LiSi2BO6 (P21): theory against experiment

Volume: expt.: 11.12 Å³/atom (diffraction) | calculated: DFT-r2SCAN 10.97 Å³/atom